DFT results

At the SevenNet-l3i5 (machine-learned potential) level, Al4Bi3GaO12 in R3 shows a c44 of 66.00 GPa, a Voigt-Reuss-Hill Poisson ratio ν_VRH of 0.273, a polycrystalline P-wave velocity of 5.728 km s⁻¹, a polycrystalline shear wave velocity of 3.199 km s⁻¹ and an elastic Debye temperature θD of 478.0 K.
According to PBE, ordered Cd0.2Hg0.8S in I-4m2 (remark: doubtful) has a c44 of 23.86 GPa, a Voigt-Reuss-Hill Poisson ratio ν_VRH of 0.362, a polycrystalline P-wave velocity of 3.281 km s⁻¹, a polycrystalline shear wave velocity of 1.526 km s⁻¹ and an elastic Debye temperature θD of 170.9 K.
At the PET-OMAD-S (machine-learned potential) level, Zn2SeTe in P3m1 shows a c44 of 20.59 GPa.
At the LDA level, In3PAsSb in P3m1 (remark: doubtful) shows a c44 of 23.46 GPa, a Voigt-Reuss-Hill Poisson ratio ν_VRH of 0.314, a Vickers hardness (empirical model) of 3.631 GPa, a polycrystalline P-wave velocity of 4.008 km s⁻¹, a polycrystalline shear wave velocity of 2.086 km s⁻¹ and an elastic Debye temperature θD of 227.1 K.
According to SevenNet-l3i5 (machine-learned potential), NbTiHfN3 in P3m1 has a c44 of 135.6 GPa, a Voigt-Reuss-Hill Poisson ratio ν_VRH of 0.318, a polycrystalline P-wave velocity of 6.362 km s⁻¹, a polycrystalline shear wave velocity of 3.287 km s⁻¹ and an elastic Debye temperature θD of 494.3 K.
At the MEAM (force field) level, Co15Al4 in P4/mmm shows a c44 of 113.9 GPa and a Voigt-Reuss-Hill Poisson ratio ν_VRH of 0.284.
According to Stillinger-Weber (force field), CdZnSSe in R3m has a c44 of 34.41 GPa.
At the PBEsol level, Sn2SbI in P-6m2 (remark: doubtful: differences from other cells or methods may come from unequal k-meshes, smearings or other settings) shows a c44 of 22.98 GPa.
According to PET-MAD-S 1.6 (machine-learned potential), Sc4InN5 in R-3m has a c44 of 126.9 GPa.
At the PET-MAD-S 1.6+D3(BJ) (machine-learned potential) level, ordered MoSe1.25Te0.75 in P3m1 shows a c44 of 12.15 GPa and a Voigt-Reuss-Hill Poisson ratio ν_VRH of 0.210.
According to MACE-MPA-0 (machine-learned potential), GaAlSc2O6 in R3 has a c44 of 77.98 GPa, a Voigt-Reuss-Hill Poisson ratio ν_VRH of 0.296, a polycrystalline P-wave velocity of 8.228 km s⁻¹, a polycrystalline shear wave velocity of 4.428 km s⁻¹ and an elastic Debye temperature θD of 668.9 K.
According to revTPSS, palladium (Pd) has a c44 of 79.73 GPa, a Voigt-Reuss-Hill Poisson ratio ν_VRH of 0.380, a polycrystalline P-wave velocity of 4.794 km s⁻¹, a polycrystalline shear wave velocity of 2.109 km s⁻¹ and an elastic Debye temperature θD of 290.0 K. When Pd (Fm-3m) is measured, the C44 is 71.6 GPa (single crystal, 298 K), the Poisson's ratio is 0.39 (polycrystal, 295 K), the longitudinal speed of sound is 4540 m/s (fcc, 293 K), the transverse speed of sound is 1900 m/s (fcc) and the Debye temperature is 275 K (fcc, 298 K, calorimetric).